Computed values

α-AgAlO2
functional: DD-r2SCANH
calculated bandgap: 3.16 eV
expt.: optical gap 3.6 eV (powder, diffuse reflectance)

MgZn4Se3Te2 (R3m), -2% biaxial strain in the (0001) plane
functional: HSE06
calculated bandgap: 1.49 eV

CN6O (Pnma), at 2 GPa
functional: B3LYP
calculated bandgap: 5.10 eV

Ti4V2CN (P-3m1)
functional: HSE06
calculated bandgap: 0.00 eV

CsTlGeCl5Br (Imm2)
functional: HSE06
calculated bandgap: 2.91 eV

GaAlNAs (Pmn2_1)
functional: HSE06
calculated bandgap: 0.00 eV

HfTi3N4 (Pmmm)
functional: HSE06
calculated bandgap: 0.00 eV

Sr2SiO4 (Fddd)
functional: LDA
calculated bandgap: 3.82 eV

BaTa2As2O11 (R-3m), +1.2% biaxial strain in the (11-20) plane
functional: CAM-B3LYP
calculated bandgap: 7.55 eV

Ga4AlAs3Sb2 (R3m), +1.2% biaxial strain in the (10-10) plane
functional: HISS
calculated bandgap: 0.62 eV

zinc-blende CdSe (F-43m)
functional: HSE06
calculated bandgap: 1.50 eV
expt.: band gap 1.7 eV (sphalerite, 300 K, direct)

Al6PAs3Sb2 (P3m1)
functional: HISS
calculated bandgap: 1.50 eV

Ba3SrO4 (Pm-3m), +4.5% shear strain between [110] and [001]
functional: HSE06
calculated bandgap: 3.43 eV

Ba3Bi2 (R-3), on the lattice of Sr3Bi2
functional: mBEEF
calculated bandgap: 0.23 eV

CsRbThPbS4 (P2/m)
functional: r2SCAN
calculated bandgap: 2.26 eV

Bi2STeSe (P2/m)
functional: optB86b-vdW
calculated bandgap: 0.23 eV

Mg2Sn2Se3Te (Cm)
functional: N12
calculated bandgap: 0.50 eV

Rb2VF4 (I4/mmm), -1% biaxial strain in the (001) plane
functional: LC-ωPBE
calculated bandgap: 8.92 eV

Ca2ZnSSe2 (Cmc2_1)
functional: HSE06
calculated bandgap: 3.33 eV

In2AlBAs4 (Amm2), at 4 GPa
functional: r2SCAN+D3(BJ)
remark: doubtful: so small a gap may close between the k-points
calculated bandgap: 0.02 eV

MgZnO2 (P-6m2)
functional: HSE06
calculated bandgap: 2.81 eV
expt.: Mg0.5Zn0.5O (alloy): band gap 4.5 eV (film)

PtRhAl2 (Fm-3m)
functional: PBEsol
calculated bandgap: 0.00 eV

1T-HfS2 (P-3m1), at 4.5 GPa
functional: B3LYP
calculated bandgap: 1.92 eV
expt.: HfS2 (P-3m1) at ambient pressure: band gap 2.0 eV (indirect)

Na3In2GaO6 (P-31m), +1% uniaxial strain along [0001]
functional: evGW0@r2SCAN
calculated bandgap: 4.17 eV

MgIn2GeN4 (I-42m)
functional: HSE12
calculated bandgap: 2.40 eV

Hf2Se4I3Br (P1)
functional: evGW0@r2SCAN
calculated bandgap: 2.69 eV

InAg2Bi (Pmmn)
functional: HSE06
calculated bandgap: 0.00 eV

Sc4Sb2AsTe (Cmmm), on the lattice of Sc4Bi2AsTe
functional: LDA
calculated bandgap: 0.00 eV

InGa2AlAs4 (P3m1)
functional: HSEsol
calculated bandgap: 0.98 eV

Na3In3SeS5 (P31m)
functional: LDA
calculated bandgap: 1.47 eV

ZrVN2 (P-6)
functional: HISS
calculated bandgap: 0.00 eV

CaZrSb2 (R3m)
functional: LAK
calculated bandgap: 0.00 eV